MnN in I4/mmm / optB88-vdW / electronic DOS in a window of about ±0.4 eV centered on the Fermi energy: 0.624 states/eV per atom / largest atomic spin magnetic moment: 2.862 μ_B [experiment: MnN (theta-MnN, tetragonally distorted NaCl type, I4/mmm): ordered moment = 3.3 μB (for Mn, 300 K, neutron powder diffraction)]
hexagonal Nb3S4 in P63/m, No. 176, substitutional zirconium on the niobium site, 1 of 12 replaced / r2SCAN+rVV10 / electronic DOS in a window of about ±0.4 eV centered on the Fermi energy: 0.335 states/eV per atom
hexagonal CoSnTi in P63/mmc, No. 194 / DFT (LDA) / electronic DOS in a window of about ±0.4 eV centered on the Fermi energy: 0.938 states/eV per atom
tetragonal CuHfZr2 in P4/mmm, No. 123 / r2SCAN+D3(BJ)-ATM / electronic DOS in a window of about ±0.4 eV centered on the Fermi energy: 0.833 states/eV per atom